First-principles data

YSn (space group Cmcm) by rMS-RPBEl -> theoretical band-gap energy 0.00 eV
CsRbCaMgSb2 (space group Pmm2), m/n superlattice, m = 1, n = 1 by DFT-PBEsol -> theoretical band-gap energy 1.19 eV
BaSr3In4As4 (space group I4mm) by DFT-HSE06 -> theoretical band-gap energy 0.00 eV
Nb4Se3S3 (space group Pm), m/n superlattice, m = 1, n = 1 by TASK -> theoretical band-gap energy 0.00 eV
Ga2SbAs (space group P3m1), m/n superlattice, m = 4, n = 4 by DFT-HSE06 -> theoretical band-gap energy 0.00 eV [observed: GaAs0.5Sb0.5 (alloy, F-43m): band gap 0.81 eV]
CuSiAsS (space group R3m) by DFT-HSE06 -> theoretical band-gap energy 1.03 eV
wurtzite InAs (space group P63mc) by DFT-HSE06 -> theoretical band-gap energy 0.44 eV [observed: InAs (wurtzite, P63mc): band gap 0.48 eV (nanostructure, 10 K, polarized photocurrent spectroscopy)]
MoPdNi2Ge2 (space group P4mm) by DFT-HSE06 -> theoretical band-gap energy 0.00 eV